C4H6MnN6O3 (P21/c): theory against experiment

Volume
- lab: 11.75 Å³/atom (123 K, diffraction)
- calculated, r2SCAN+rVV10: 10.81 Å³/atom